Computed values

Compound & Space group & Theory & V/N [Å^3/atom] & measured \\
\hline
EuRu4Sb12 & Im-3 & GGA-PBEsol & 23 & - \\
fluorite europium(II) fluoride & - & AM05 & 16 & volume = 16.23 Å³/atom (diffraction) \\
Mn3Ta2O8 & I41/a & HSEsol & 12 & volume = 11.81 Å³/atom (100 K, diffraction) \\
In$_{6}$S$_{7}$ (hexaindium heptasulfide) & P2$_{1}$/m & r²SCAN & 23 & volume = 22.86 Å³/atom (diffraction) \\
TbScO3 & Pnma & vdW-DF2 & 13 & volume = 12.39 Å³/atom (diffraction) \\
beta-lithium aluminide & Fd$\bar{3}$m & vdW-DF2 & 16 & - \\
C15 LaRh$_{2}$ & Fd$\bar{3}$m & r²SCAN & 19 & volume = 18.49 Å³/atom (diffraction) \\
CaC2-type lutetium dicarbide & - & LAK & 13 & - \\
YSi2 & P6/mmm & GGA-PBEsol & 19 & volume = 17.71 Å³/atom (diffraction) \\
K3NaSn3Se8 & P4/nbm & r2SCAN+rVV10 & 30 & - \\
alpha-cesium antimony chloride & P321 & rVV10 & 32 & volume = 33.68 Å³/atom (diffraction) \\
Ba$_{6}$Ge$_{25}$ clathrate & - & PBE0 & 25 & - \\
L12 ErPt$_{3}$ & - & r2SCAN+D3 & 17 & volume = 16.63 Å³/atom (diffraction) \\
AlB2-type hafnium diboride & - & r2SCAN+D4 & 10 & volume = 9.90 Å³/atom (diffraction) \\
B2 YAu & - & optB86b-vdW & 23 & volume = 22.54 Å³/atom (diffraction) \\
rhombohedral silver tantalate & R3c & r2SCAN+D4 & 12 & volume = 12.10 Å³/atom (diffraction) \\